DFT results

In3AlS6 in Cm
functional: DFT (LDA)
direction-averaged hole mass m_h (harmonic mean): 1.173 m_0

AuSn in P21/m
functional: DFT-HSE06
volume per atom: 22.0 Å³/atom
measured: AuSn (P63/mmc): volume = 22.35 Å³/atom (diffraction)

hexagonal PdSbSr in P-6m2
functional: LAK
electronic DOS in a window of about ±0.2 eV centered on the Fermi energy: 0.506 states/eV per atom
average v_F: 6.045 10⁵ m/s

Ba2AgAuAsP in Cm
functional: DFT-r2SCAN
volume per atom: 26.8 Å³/atom

Ba3AsBr3 in Pm-3m
functional: PET-OMat-S (machine-learned potential)
Hill shear modulus: 15.22 GPa
Hill Young's modulus E_H: 37.77 GPa
elastic stiffness coefficient c11: 60.98 GPa
elastic stiffness coefficient c12: 5.98 GPa
elastic stiffness coefficient c44: 10.01 GPa
polycrystalline Poisson's ratio ν (Hill average): 0.241

TlSiS3 in P-31m
functional: HSE06+D3
density ρ: 4.752 g/cc
average nearest-neighbor distance: 2.246 Å
cell parameter a: 6.295 Å
cell length c: 6.693 Å
average distance from the Tl site to its 6 nearest neighbors: 2.740 Å

monoclinic Ag2Al2Mg in C2/m, (001) plane strained biaxially by +3.6%, remaining dimensions unchanged
functional: DFT-HSE06
remark: without LO-TO splitting
highest optical phonon frequency at Γ: 270 cm⁻¹

tetragonal CdCuPt2 in P4mm
functional: DFT-PBEsol
volume per atom: 15.0 Å³/atom